Computed values

Crystal	Space group	Case	experiment	Functional	Ionization potential [eV]
SiO₂	-	(100)-cut slab, ca. 8 Å thick, outermost oxygen exchanged for sulfur	-	HSE06@PBE	5.0
orthorhombic Ga₂AlPAs₂	Imm2	(010) surface, 12.0 Å thick	-	HSE06@PBE	5.5
Bi₂Te₃	-	isolated sheet	-	PBE+rVV10L	5.5
cubic ZnTe	-	(110) surface, 13.1 Å thick	ionisation energy = 5.76 eV ((110) face)	GGA-PBEsol	5.2